{"compound": "Na₆SbBi", "space_group": "P-6m2", "system": "uniaxial [1-100] strain of +0.5%", "method": "HSE06", "theoretical lowest direct bandgap [eV]": 0.460}
{"compound": "InScAlN3", "space_group": "P21", "system": "on the lattice of InGaAlN3", "method": "PBEsol", "theoretical lowest direct bandgap [eV]": 3.164}
{"compound": "NaBaHfBiO6", "space_group": "F-43m", "method": "r2SCAN", "theoretical lowest direct bandgap [eV]": 1.864}
{"compound": "GaBP2", "space_group": "R3m", "system": "-0.5% uniaxial strain along [0001]", "method": "HSE06@PBE", "theoretical lowest direct bandgap [eV]": 2.083}
{"compound": "Mg₃CdGe₂Si₂N₈", "space_group": "P1", "system": "constrained to the Mg₃ZnGe₂Si₂N₈ lattice", "method": "mBJ", "theoretical lowest direct bandgap [eV]": 4.095}
{"compound": "ordered Al₀.₅Ga₁.₅O₃", "space_group": "Cm", "system": "under biaxial strain of +1.5% in the (001) plane", "method": "HSE06@PBE", "theoretical lowest direct bandgap [eV]": 4.301, "measured": "Al0.5Ga1.5O3 (alloy, monoclinic beta, C2/m): band gap 5.15 eV (film, XPS energy loss onset)"}
{"compound": "anticotunnite dirubidium telluride", "space_group": "Pnma", "system": "constrained to the Cs₂Te lattice", "method": "r2SCAN+rVV10", "theoretical lowest direct bandgap [eV]": 2.017}
{"compound": "SnSi2O6", "space_group": "C2", "system": "+1.8% shear strain between [001] and [010]", "method": "PBE0@PBE", "theoretical lowest direct bandgap [eV]": 6.210}
{"compound": "ZnSn₂GeO₄", "space_group": "Cm", "system": "8 GPa", "method": "HSEsol", "theoretical lowest direct bandgap [eV]": 1.819}
{"compound": "stolzite (lead tungsten oxide)", "method": "PBE", "theoretical lowest direct bandgap [eV]": 3.314, "measured": "band gap 4.7 eV (thermoluminescence and photocurrent)"}
{"compound": "AuLi3Se2", "space_group": "Cmme", "method": "PBEsol", "theoretical lowest direct bandgap [eV]": 1.343}
{"compound": "ordered In₀.₅Al₀.₅N", "space_group": "R3m", "method": "LDA", "theoretical lowest direct bandgap [eV]": 0.873, "measured": "In0.5Al0.5N (alloy, wurtzite, P63mc): optical gap 2.56 eV (film, sputtered on sapphire, degenerate n-type 10^20-10^21 cm-3, Burstein-Moss shifted)"}